Benchmark for BaPr2PdO5 (P4/mbm)

Volume: calculated: GGA-PBE 15.65 Å³/atom; r²SCAN 15.31 Å³/atom | lab: 15.03 Å³/atom (diffraction)